I₄Li₂Pb [Cmmm, No. 65] / r²SCAN+rVV10 / K0 19 GPa
Heusler GaNi₂Zr, (111)-oriented surface, no spin / r2SCAN meta-GGA / surface energy per unit area 1.96 J/m2
AsN₃Th₃ [R3m, No. 160] / r²SCAN+rVV10 / formation enthalpy -1.86 eV/atom
P₂Pd₂Y [I4/mmm, No. 139] / DFT-LDA / magnetic moment 0.00 μ_B/atom
CsK2Au3Sb2 [R-3m], interstitial Si / the study of a defect (r²SCAN+rVV10, against HSE06's band edges) / ΔHf of the defect at EF = E_VBM + Eg/2 in its most favorable growth limit 1.71 eV / interstitial formation energy at mid-gap (elemental reference) 1.71 eV
Ge₄Ni₆Sc [R-3m, No. 166], (10-11)-oriented surface / r2SCAN meta-GGA / r²SCAN adsorption energy E_ads of molecularly adsorbed CO₂ -1.37 eV
ilmenite-type lithium tantalate / r²SCAN+U / K0 93 GPa [measured: LiTaO3 (R3c): bulk modulus 124.6 GPa (single crystal, 298 K, constant E, Reuss value from measured single-crystal elastic constants)]
rock-salt sodium hydride, (100)-oriented surface / r2SCAN meta-GGA / surface energy per unit area 0.25 J/m2
Ca3Mn2O7 [Cmc21], (011) surface / r²SCAN+U+rVV10 (remark: from the mean of two unlike faces) / ionization potential (semilocal DFT) 5.43 eV / electron affinity at the semilocal level 3.82 eV
HfIn₂O₅ [Cmcm, No. 63] / HSE06 hybrid DFT / calculated bandgap 4.05 eV
As₂₇AuGa₂₆ [F-43m, No. 216] / r2SCAN meta-GGA / K0 72 GPa
AlF₄₀Mg₈Sb₇ [P1, No. 1], (101)-oriented surface / r2SCAN meta-GGA / surface energy per unit area 0.47 J/m2
Co₃Sc₂Si [P6₃/mmc, No. 194] / r²SCAN+rVV10 / highest magnetic moment on any atom 1.42 μB / magnetisation μ0M 0.00 T / magnitude of the spin polarization at the Fermi level 0.00 % / FM stabilisation energy against the most favourable competing order -8 meV per magnetic atom
CaF₆Pd [R-3, No. 148] / PBE0 / magnetic moment 0.00 μ_B/atom
orthorhombic yttrium orthoaluminate, (100)-oriented surface / the study of adsorption in HSE06+D4 (starting from r²SCAN's structures) / ΔE_H* (HSE06+D4) 0.92 eV
Ta2VC3 [C2/m] / GGA-PBEsol / mass density 12.07 g/cc / energy relative to competing phases 56 meV per atom / N(EF) 0.37 per eV per atom
O₂SnSr [P2₁/m, No. 11] / DD-r²SCANH with spin-orbit coupling / Eg^dir − Eg (DD-r2SCANH) 0.33 eV
Li₂O₁₃Si₅V₂ [P-1, No. 2] / r2SCAN meta-GGA / K0 87 GPa
La₃Rh₂ [R-3, No. 148], (0001)-oriented surface / r2SCAN meta-GGA / vacuum work function 2.94 eV
C₁₆Ta₈VZr₇ [P-1, No. 2], no spin / r2SCAN meta-GGA / formation enthalpy -0.84 eV/atom
Sc₅Se₄ [I4/m, No. 87], (100)-oriented surface / r2SCAN meta-GGA / vacuum work function 2.97 eV
ilmenite-type zinc metagermanate [R-3, No. 148] / PBE0 / calculated bandgap 5.17 eV
Gd(OH)S [Pnma] / r2SCAN meta-GGA / highest magnetic moment on any atom 6.88 μB / magnetisation μ0M 0.00 T / FM stabilisation energy against the most favourable competing order -2 meV per magnetic atom
GeSiTe₃ [P2₁/c, No. 14] / r2SCAN meta-GGA / mass density 4.45 g/cc / energy relative to competing phases 56 meV per atom / atomisation energy per atom 3.10 eV/atom
Y8NbPd7Bi8 [F-43m], (100) surface / r2SCAN meta-GGA / vacuum work function 3.58 eV
Hf₁₅O₃₂Ti [Cm, No. 8] / r2SCAN meta-GGA / K0 246 GPa
Hf₃OZr₆ [Cmc2₁, No. 36], Liᵢ / r2SCAN meta-GGA / binding energy Eb of one inserted Li atom -2.43 eV / intercalation voltage for one added Li atom -2.43 V / volume occupied by a single inserted Li atom 11.7 Å^3 / net cell magnetic moment change ΔM for one added Li atom 0.00 μB
Mg6Se5S [C2/m], Sb on Mg's site / the study of a defect in HSE06 (with r²SCAN's lattice and size correction) / ionisation energy of the defect's deepest level with respect to the nearer band edge (HSE06) 0.22 eV
β-tellurium trioxide / r²SCAN+rVV10 / volume per atom 11.3 Å^3/atom [measured: volume 11.27 Å³/atom (diffraction)]
IrLaMg₄ [Pmma, No. 51] / r2SCAN meta-GGA / K0 51 GPa
BaLa₂MgO₅ [Immm, No. 71], (110)-oriented surface / r2SCAN meta-GGA / surface energy per unit area 0.97 J/m2
Be₂P₄PbSi [I-4, No. 82] / r²SCAN+rVV10 / magnetic moment 0.00 μ_B/atom